compound & space group & case & method & atomic volume [A^3/atom] & measured \\
\hline
K2PtS2 & Immm & - & PBE & 25.0 & volume = 23.82 Å³/atom (diffraction) \\
TiSiO$_4$ (titanium orthosilicate) & Cmmm & - & PBEsol & 9.1 & - \\
FeNiSeTe & P3m1 & 1 + 1 superlattice & PBE & 17.5 & - \\
FeCoPtNi & Pmmm & - & PBE & 12.5 & - \\